First-principles data

Hg3GeO4 (space group P1), (100) biaxial strain, ε = +0.75% by r²SCAN+D3(BJ) -> calculated smallest direct gap 2.511 eV
C2F3N (space group Cmc21), at 3 GPa by TASK -> mean electron mass 2.25 m_e
AlCuTi2 (space group Pmmm) by TPSS -> density of states within about 0.2 eV of the Fermi level 0.875 states/eV per atom
AuPdV2S4 (space group P312) by DFT (LDA) -> density of states within about 0.4 eV of the Fermi level 0.485 states/eV per atom
In3AuCo2Ni4 (space group Pm), (001) plane strained biaxially by +1.5%, remaining dimensions unchanged by DFT-r2SCAN -> net moment 0.49 μB/atom
AgPdY2 (space group Fm-3m) by DFT-HSE06 -> density of states within about 0.2 eV of the Fermi level 0.550 states/eV per atom, mean Fermi velocity 7.241 10⁵ m/s
Mo2W3Ni (space group Amm2), at 8 GPa by DFT-HSE06 -> calculated band gap 0.00 eV
Pt4VS6Se4 (space group P3m1) by DFT (LDA) (remark: doubtful: it includes the strain energy of another functional's geometry) -> energy of formation -0.58 eV/atom
ZnSn2N (space group P6_3/mmc) by DFT (LDA) -> energy of formation 0.22 eV/atom
Au2AgK2FrAs2 (space group C2/m) by DFT-r2SCAN -> volume 29.5 Å³/atom
CuC4N6 (space group P4_2/mnm) by PBEsol+SOC -> largest spin moment on one atom 0.636 μB, largest orbital moment on one atom, in size 0.032 μB; vs observed: CuC4N6 (Pnnm): ordered moment = 1.05 μB (powder, for Cu)
CoUP2 (space group P4/nmm), [001] axis strained uniaxially by +3% by DFT-PBEsol -> volume 15.2 Å³/atom